Within MACE-MPA-0 (machine-learned potential), Pt2Si3 in No. 194 (+0.8% biaxial strain in the (0001) plane) is found to have an energy relative to the unstrained cell of 1.726 meV/atom and a mean in-plane stress, positive in tension of 2.141 GPa.
Ga2AlSb3 in P3m1 was studied in PBE+D3(BJ), where its hole mass (harmonic mean over directions) equals 0.066 m_e.
La4Sb3 in No. 220 was studied in vdW-DF-cx, where its density of states within about 0.4 eV of the Fermi level equals 0.886 states/eV per atom.
Within PBE+D3(BJ), Sn2HfS6 in P-3m1 (-1% biaxial strain in the (0001) plane) is found to have a volume of 21.9 Å³/atom.
Cs2AgYF6 in No. 225 (on the lattice of Cs2NaYF6) was studied in rev-vdW-DF2, where its calculated smallest direct gap equals 3.607 eV.
Li4Mn5Sn3O16 in No. 8 was studied in PBE+U, where its formation energy equals -2.08 eV/atom.
Fe2Co3Ni3 in Pmmm was studied in DFT (PBEsol), where its lattice constant a equals 3.486 Å, its lattice constant b equals 3.509 Å, its lattice constant c equals 6.931 Å, its density equals 9.101 g/cm³ and its mean distance to the nearest neighbour equals 2.451 Å.
Experimentally, FePt (P4/mmm) has a volume of 13.70 Å³/atom (diffraction). Within MEAM (force field), FePt in Imm2 is found to have a volume of 13.4 Å³/atom.